DFT results

crystal & space group & experimental value & functional & remark & result \\
\hline
orthorhombic NiBi & #63 & NiBi (P63/mmc): formation enthalpy = -1.85 kcal/mol (298 K) & LDA & - & heat of formation 0.0 eV per atom \\
trigonal In$_{6}$W$_{4}$Se$_{17}$ & #149 & - & HSE06 & - & calculated band-gap energy 0.0 eV \\
orthorhombic Cs$_{2}$LiGaAs$_{2}$ & #72 & - & HSE06+D3 & - & heat of formation -0.7 eV per atom \\
Ca4PbO5 & I4/m & - & DD-r2SCANH with spin-orbit coupling & - & calculated band-gap energy 3.4 eV \\
tetragonal Li$_{4}$HgCdSn$_{2}$S$_{8}$ (0 0 1) surface & #81 & - & r2SCAN+rVV10 & from the mean of two faces 0.9 eV apart; about 1.5 eV more on a face of like energy; a learned potential puts a cut that couldn't be used 0.09 J/m² lower & electron affinity (semilocal DFT) 3.17 eV; semilocal ionisation potential IP = E$_{vac}$ − E$_{V}$ 5.51 eV \\
CuZnScO3 & R3m & - & the study of doping limits (r2SCAN, against HSE06's band edges) & - & Fermi-level limit for hole doping, measured upward from the top of the valence band -0.01 eV; E$_{CBM}$ − E$_{pin}$ for n-type doping 1.39 eV \\
cubic Co$_{2}$WGa & #225 & - & r²SCAN & - & bulk modulus 238 GPa \\
tetragonal Ba$_{8}$Sb$_{5}$I & #82 & - & r2SCAN+rVV10 & - & hydrogenic donor binding energy 31.5 meV; effective donor Bohr radius a$_{D}$ 12.4 Å; static permittivity ε$_{s}$ in the screened Coulomb potential of a point charge 18.3 \\
LiBiF6 & R-3 & volume = 13.55 Å³/atom (diffraction) & HSE06+D3 & - & V/N 13 Å3/atom \\
triclinic MgIn$_{5}$Nb$_{6}$O$_{24}$ & #2 & - & r²SCAN & - & calculated band-gap energy 0.8 eV \\
trigonal CsLu$_{2}$CuTeSe$_{3}$ & #156 & - & r2SCAN+rVV10 & - & bulk modulus 52 GPa \\
hexagonal Sc$_{2}$TaAlC$_{2}$ & #194 & - & r²SCAN & - & bulk modulus 140 GPa \\
tetragonal Nd$_{4}$Si$_{2}$O$_{7}$Te$_{2}$Se & #141 & - & r²SCAN & 4f moments left out & net magnetization 0.0 μB/atom \\
triclinic PbCdZn$_{4}$BeIn$_{8}$Se$_{20}$ & #1 & - & r2SCAN+rVV10 & - & net magnetization 0.0 μB/atom \\
orthorhombic Na$_{2}$SiO$_{3}$ & #36 & - & r²SCAN & - & net magnetization 0.0 μB/atom \\
La2InAlTa2O10 & C2/c & - & r²SCAN & - & bulk modulus 90 GPa \\
SrO & P63/mmc & SrO (rock salt, Fm-3m): bulk modulus = 91.21 GPa (single crystal, 298 K, adiabatic, ultrasonic pulse) & r²SCAN & - & bulk modulus 75 GPa \\
Na2Co5O10 & P1 & - & r2SCAN+U+rVV10 & - & calculated band-gap energy 1.5 eV \\
wurtzite CuI & P63mc & CuI (F-43m): band gap = 3.1 eV (approximate value); CuI (zincblende, F-43m): band gap = 3.1 eV & HSE06 & - & calculated min. direct gap 2.75 eV; calculated E$_{gap}$ with SO coupling 2.52 eV \\
monoclinic W$_{24}$N$_{47}$H & #5 & - & r2SCANh & - & heat of formation -0.2 eV per atom \\
rhombohedral LaY$_{2}$O$_{4}$ & #166 & - & r²SCAN & the magnetic order is undecided & maximum magnetic moment on an individual atom 0.12 μ_B; net magnetization 0.05 T; modulus of the electron spin polarization P(E$_{F}$) 1 % \\
half-Heusler NbIrGe & - & - & r²SCAN & - & shear modulus G 84 GPa; E-modulus 222 GPa \\
orthorhombic LiMnO$_{4}$ & #63 & - & HSE06 & - & calculated min. direct gap 2.64 eV \\
trigonal Hf$_{2}$ZrOs$_{4}$Ir$_{2}$Al$_{2}$Si (10$\bar{1}$3) surface & #164 & - & r²SCAN & - & surface energy 2.6 J m-2 \\
tetragonal TaNiPd$_{2}$ & #139 & - & r²SCAN & - & net magnetization 0.0 μB/atom \\
orthorhombic Ru$_{7}$Nb$_{3}$O$_{20}$ & #35 & - & r²SCAN & the magnetic order is undecided & maximum magnetic moment on an individual atom 0.76 μ_B; net magnetization 0.14 T; modulus of the electron spin polarization P(E$_{F}$) 62 % \\
monoclinic Sc$_{4}$Hf$_{4}$SnC$_{6}$ & #10 & - & r²SCAN & - & V/N 16 Å3/atom \\
cubic HeLa$_{8}$N$_{8}$ & #216 & - & r²SCAN & - & mass per unit volume 6.70 g/cm^3; E$_{coh}$ 5.46 eV per atom \\
tetragonal Sr$_{4}$Ti$_{3}$GeO$_{12}$ (1 0 0) surface & #123 & - & r²SCAN & - & surface energy 1.2 J m-2 \\
Ti10Hg7N6 & P63/mmc & - & r²SCAN & - & heat of formation -1.1 eV per atom \\
rhombohedral Rh$_{5}$Pt$_{2}$ (0001) surface & #166 & - & r²SCAN & - & surface energy 1.3 J m-2 \\
Rb3Zr2I7 & C2/c & - & PBEsol & - & heat of formation -1.2 eV per atom \\